We ran SevenNet-l3i5 (machine-learned potential) on MgZn3O4 in P3m1 and found that its volume is 12.4 Å³/atom. When TaPbSeS in P31m is calculated with DFT (LDA), the volume is 21.9 Å³/atom. We ran DFT-PBEsol on CuAu-I AlGaAs2 and found that its volume is 23.0 Å³/atom. When AgLiS in F-43m is calculated with PET-OMAD-S (machine-learned potential), the volume is 17.0 Å³/atom. When NaO3Br in P2_13 is calculated with MACE-MPA-0 (machine-learned potential), the volume is 16.0 Å³/atom. As measured, it has a volume of 15.09 Å³/atom (diffraction). When BaSc2B2O7 in R32 is calculated with DFT-PBEsol, the volume is 17.5 Å³/atom. We ran DFT-PBE on Mg4SiGe in P4/mmm and found that its volume is 21.7 Å³/atom. When MgSnSi2O6 in C2/c is calculated with MACE-MPA-0 (machine-learned potential), the volume is 12.1 Å³/atom. When 2H-TaS2 is calculated with PBE+D3(BJ), the volume is 18.5 Å³/atom. As measured, it has a volume of 19.18 Å³/atom (diffraction). We ran PET-OMAD-S (machine-learned potential) on Zn2SeTe in P3m1 and found that its volume is 25.2 Å³/atom. We ran PET-MAD-S 1.6 (machine-learned potential) on Pd4Sb4TeSe3 in R3 and found that its volume is 22.4 Å³/atom. When anti-ThCr2Si2-type La2BiO2 is calculated with DFT-PBE, the volume is 24.0 Å³/atom. We ran PET-OMat-S (machine-learned potential) on Hf2ZrNbTi4Si8 in Pmm2 and found that its volume is 16.1 Å³/atom. When Ag4Pb2SiGeS8 in C2 is calculated with MACE-MPA-0 (machine-learned potential), the volume is 25.1 Å³/atom. When InAl3As2Sb2 in Pm is calculated with DFT-PBEsol (remark: doubtful), the volume is 27.2 Å³/atom. When PtNiSi2 in Pmc2_1 is calculated with DFT (LDA), the volume is 13.1 Å³/atom. We ran DFT-r2SCAN on InGa3Sb4 in P-43m and found that its volume is 30.4 Å³/atom. When Y4P3S in Pm-3m is calculated with SevenNet-0 (machine-learned potential), the volume is 22.5 Å³/atom. When ZrTiO4 in C2 is calculated with DFT-PBEsol, the volume is 12.8 Å³/atom. We ran DFT-PBEsol on Ti2Ta2NbVC6 in Amm2 and found that its volume is 10.3 Å³/atom. When B2Al2P3Sb in Amm2 is calculated with DFT-r2SCAN, the volume is 17.7 Å³/atom. We ran DFT-r2SCAN on BaTeO3 in P2_1/m and found that its volume is 18.7 Å³/atom. In experiments on BaTeO3 (P21/m), the volume is 18.76 Å³/atom (diffraction). We ran MACE-MPA-0 (machine-learned potential) on NiAl6 in R-3m and found that its volume is 15.4 Å³/atom. We ran MACE-MPA-0 (machine-learned potential) on HfZrO4 in P2_1 and found that its volume is 12.0 Å³/atom.